Simulation summary

Crystal & Space group & Case & Functional & Remark & Result & measured \\
\hline
triclinic Mn$_2$FeWO$_6$ (manganese iron tungsten oxide) & P1 & - & r²SCAN+U+rVV10 & - & volume 11.2 Å³ per atom & - \\
triclinic C$_{12}$F$_6$KP & P-1 & (001) surface plane & r²SCAN+rVV10 & - & surface energy 0.10 J/m² & - \\
monoclinic CoCu$_2$O$_5$Sb & C2 & - & r²SCAN+U+rVV10 & the magnetic order is undecided & largest atomic moment 2.62 μB; magnetisation 0.05 T; size of the spin polarisation at Fermi level 36 %; lead of parallel spins over the best other order -13 meV per magnetic atom & - \\
monoclinic BaSc$_2$Sn$_3$ intermetallic & C2/m & - & r2SCAN & the magnetic order is undecided & largest atomic moment 0.20 μB; magnetisation 0.00 T; size of the spin polarisation at Fermi level 0.00 %; lead of parallel spins over the best other order -1 meV per magnetic atom & - \\
Cu2GeO4 & I41/a & - & r²SCAN+U+rVV10 & - & net magnetic moment 0.00 μB per atom & - \\
ScSbF6 & Pna21 & - & r²SCAN+rVV10 & - & density 3.88 g/cm³; energy above competing phases 14 meV/atom; cohesive energy 4.92 eV/atom & - \\
monoclinic Co$_2$Fe$_6$O$_{20}$P$_3$V & Pm & - & r²SCAN+U & - & formation energy -2.01 eV per atom & - \\
tetragonal AsOYZn & P4/nmm & - & r²SCAN+rVV10 & - & computed band gap 1.59 eV & band gap 1.9 eV (optical) \\
monoclinic V$_5$Ru$_2$Pt$_3$ intermetallic & C2/m & - & r2SCAN & - & net magnetic moment 0.00 μB per atom & - \\
Sc2OsCd & P4/mmm & - & r²SCAN+rVV10 & - & volume 19.0 Å³ per atom & - \\
rhombohedral Bi$_2$Te$_3$ & - & - & r²SCAN+rVV10 & - & volume 35.1 Å³ per atom & volume 33.87 Å³/atom (diffraction) \\
tetragonal CuFeSe$_2$ (copper iron selenide) & P-42m & - & r2SCAN & - & formation energy -0.26 eV per atom & - \\
YFeC & P42/mmc & (102) surface & r2SCAN & - & work function 3.38 eV & - \\
monoclinic CuHf$_2$O$_5$ (copper hafnium oxide) & P2$_1$ & - & r2SCAN & - & largest atomic moment 0.66 μB; magnetisation 0.00 T; lead of parallel spins over the best other order -41 meV per magnetic atom & - \\
tetragonal CoGa$_4$Al intermetallic & I4/mcm & (110) surface plane, spin polarization neglected & r2SCAN & - & surface energy 0.96 J/m² & - \\
orthorhombic InSn$_2$As (indium tin arsenide) & Pmmn & (031) surface plane & r²SCAN+rVV10 & - & surface energy 0.76 J/m² & - \\